Calculated properties

Q: What does r2SCAN give for Mg2ZnHgS4 in P-42m?
A: The volume is 22.6 Å³/atom.

Q: What does LDA give for Sn2Pb2S3Se in Pmmm?
A: The volume is 24.7 Å³/atom.

Q: What does r2SCAN give for ZrGaIn2 in I4/mmm, tetragonal?
A: The density is 7.862 g/cm³, the mean distance to the nearest neighbour is 2.904 Å, the lattice constant a is 4.107 Å, the lattice constant c is 9.782 Å and the mean distance from the In site to its 12 nearest neighbours is 3.097 Å.

Task: estimate the r²SCAN+D3(BJ) result for MgSc2SnN4 in I-42m.
Answer: mean electron mass 0.35 m_e

Q: What does PBEsol give for BeMgCd2Se4 in P-42m, tetragonal?
A: The bulk modulus is 56 GPa.

Task: estimate the r2SCAN result for AgCu2GaS4 in I-42m, tetragonal.
Answer: energy of formation -0.44 eV/atom

Q: What does PBEsol give for Al2B4As3Sb3 in P3m1, trigonal?
A: The mean electron mass is 0.17 m_e.

Task: estimate the optB88-vdW result for AgTlSnCl6 in P312, trigonal.
Answer: hole mass (harmonic mean over directions) 1.503 m_e, shear modulus (Hill average) 4.20 GPa, Young's modulus (Hill average) 11.72 GPa, elastic constant C11 33.12 GPa, elastic constant C12 24.52 GPa and elastic constant C13 13.79 GPa

Q: What does rVV10 give for P2OS2 in Cmc21?
A: The hole mass (harmonic mean over directions) is 0.797 m_e, the shear modulus (Hill average) is 10.92 GPa, the Young's modulus (Hill average) is 28.22 GPa and the Poisson's ratio (Hill average) is 0.292.

Q: What does LDA give for Ba4TeSe3 in R-3m, rhombohedral?
A: The volume is 35.6 Å³/atom.

Task: estimate the PBEsol result for HfSiC2 in P63mc, hexagonal.
Answer: energy of formation -0.02 eV/atom

Task: estimate the MACE-MPA-0 (machine-learned potential) result for Ta5Mo in Cmmm.
Answer: volume 17.7 Å³/atom

Q: What does SCAN+rVV10 give for tetragonal SiS2?
A: The volume is 21.6 Å³/atom.
In experiments on it, the volume is 21.34 Å³/atom (diffraction).

Q: What does HSE06 give for Ag2CdSiSSe3 in Cm, monoclinic (under biaxial strain of +2% in the (001) plane)?
A: The lowest optical phonon at the zone centre (negative if imaginary) is 36.48 cm⁻¹.

Task: estimate the MACE-MPA-0 (machine-learned potential) result for SrInAlGe2 in P3m1, trigonal.
Answer: bulk modulus 44 GPa

Task: estimate the HISS result for TiNbSi4C6 in Pmm2, orthorhombic (remark: without LO-TO splitting).
Answer: top optical phonon 925 cm-1

Q: What does PBEsol give for MgZnGeS4 in I-4, tetragonal (+1.2% uniaxial deformation along [110])?
A: The energy relative to the unstrained cell is 0.572 meV/atom and the uniaxial stress, positive in tension is 0.715 GPa.

Q: What does PET-OMat-S (machine-learned potential) give for MgCd3SeTe3 in R3m, rhombohedral (remark: without LO-TO splitting)?
A: The top optical phonon is 245 cm-1.

Q: What does r2SCAN give for double perovskite Ba2ZnWO6 (under biaxial strain of +3.6% in the (110) plane)?
A: The calculated smallest direct gap is 3.368 eV.

Task: estimate the HSE06 result for Mg6ZnAl in Pm-3, cubic.
Answer: bulk modulus 43 GPa

Q: What does PET-OMAD-S (machine-learned potential) give for HfIrCuIn in F-43m, cubic?
A: The energy of formation is -0.42 eV/atom.

Task: estimate the AM05 result for AgMgAsS4 in I-4, tetragonal.
Answer: volume 22.2 Å³/atom

Task: estimate the EAM (force field) result for Fe6Co3Ni in Amm2, orthorhombic.
Answer: volume 11.5 Å³/atom

Task: estimate the HSE06 result for LiNbS3 in Amm2, orthorhombic.
Answer: calculated smallest direct gap 1.632 eV